Simulation summary

PBEsol+D3(BJ) predicts that RbClF in I4/mmm has an elastic stiffness constant C$_{13}$ of 11.79 GPa, an elastic stiffness constant C$_{33}$ of 85.06 GPa, an elastic stiffness constant C$_{44}$ of 5.91 GPa, a ν (Hill average) of 0.314, a longitudinal sound speed in the polycrystalline material of 3.732 km/s and a polycrystalline shear wave velocity of 1.944 km/s.
PBEsol+DMFT gives Nb3V2CN4 in P3m1 a maximum PM-phase persistent d-shell moment of 0.197 μ_B, a maximum instantaneous local moment of a d shell of 1.727 μ_B and a quasiparticle mass renormalisation of 1.178.
MS2 predicts that CdO in Fm-3m has a volume per atom of 13.0 Å³/atom. Experiment gives it a volume of 12.95 Å³/atom (diffraction).
r²SCAN gives strontium digermanide in I4$_1$/amd a formation enthalpy of -0.54 eV/atom.
PET-MAD-S 1.6+D3(BJ) (machine-learned potential) gives Ag$_4$NaCl$_5$ in I4/mmm (uniaxial strain ∥ [001]: +1.5%) (remark: without LO-TO splitting) a maximum zone-center phonon frequency (no LO-TO splitting) of 207 1/cm.
r²SCAN gives Y5LuN6 in C2/m a formation enthalpy of -1.99 eV/atom.
r2SCAN+rVV10 predicts that TiMoSe$_2$Te$_2$ in P2/m has a N(E) within ~0.2 eV of E$_F$ of 0.652 states/eV per atom, a shear modulus (VRH average) of 21.75 GPa, a VRH-averaged elastic modulus E of 54.60 GPa and a ν (Hill average) of 0.255.
MGGAC gives TiAg$_2$BeO$_4$ in I$\bar{4}$2m a computed band gap of 1.79 eV.
PET-MAD-S 1.6+D3(BJ) (machine-learned potential) predicts that Cs2Na2TiTe4 in C222 has a volume per atom of 40.6 Å³/atom.
PET-MAD-S 1.6 (machine-learned potential) predicts that B$_4$P$_2$AsSb in Pmm2 has a shear modulus (VRH average) of 123.3 GPa, a VRH-averaged elastic modulus E of 287.0 GPa, a ν (Hill average) of 0.164, a calculated Vickers hardness (empirical relation) of 18.62 GPa, a longitudinal sound speed in the polycrystalline material of 8.154 km/s and a polycrystalline shear wave velocity of 5.171 km/s.
SCAN+rVV10 gives Ga$_2$Mg$_4$BaSi in P4/mmm a formation enthalpy of -0.30 eV/atom.
HSE06 gives Mg4ZnO5 in R-3m (at 6 GPa) a computed band gap of 5.57 eV.
r²SCAN gives AgPbSeF in P4/nmm a volume per atom of 20.3 Å³/atom.
PET-OMAD-S (machine-learned potential) predicts that Sc$_3$As$_2$S in P$\bar{3}$m1 ((0001) in-plane biaxial strain of +1.2%) has a strain energy E$_s$ of 2.441 meV atom⁻¹ and an average in-plane stress (tensile positive) of 1.723 GPa.
PET-OMat-S+D3(BJ) (machine-learned potential) gives BiBaK in F$\bar{4}$3m a formation enthalpy of -0.65 eV/atom.
BLYP gives V2MoCr in Fm-3m (+1.5% uniaxial strain along [110], other dimensions held) a N(E) within ~0.2 eV of E$_F$ of 0.880 states/eV per atom, an average electron speed at the Fermi level of 5.004 10⁵ m/s, a strain energy E$_s$ of 2.433 meV atom⁻¹ and a σ$_{uniaxial}$ (tensile > 0) of 3.809 GPa.
BLYP predicts that Rb2LaBiTe4 in P2/m has a formation enthalpy of -1.13 eV/atom.
PBEsol gives Ni$_2$PdGe$_4$ in R$\bar{3}$m ((0001) in-plane biaxial strain of +1.5%) a min. optical phonon freq. at Γ (imag. as negative) of 72.90 1/cm.
HISS predicts that ZnMg$_3$Ge$_8$ in R$\bar{3}$m has a volume per atom of 20.5 Å³/atom.
HSE06 gives PtRuSc$_2$ in P4/mmm ((100)-plane biaxial strain: +3%, cell clamped out of plane) a min. optical phonon freq. at Γ (imag. as negative) of 115.6 1/cm.
SCAN+rVV10 gives NaRhF₆ in R3̄ a N(E) within ~0.2 eV of E$_F$ of 0.669 states/eV per atom, a spin polarization near the Fermi level of -100 % and a maximum local spin moment of 1.193 μ_B.
PBEsol predicts that Al$_5$NiSc$_3$ in P$\bar{6}$2m has a formation enthalpy of -0.56 eV/atom.
PBEsol gives LaPtIn3 in I4mm a N(E) within ~0.2 eV of E$_F$ of 0.480 states/eV per atom.
PET-OMat-S (machine-learned potential) predicts that Sn$_2$GeSi in C2 has a K$_0$ of 49 GPa.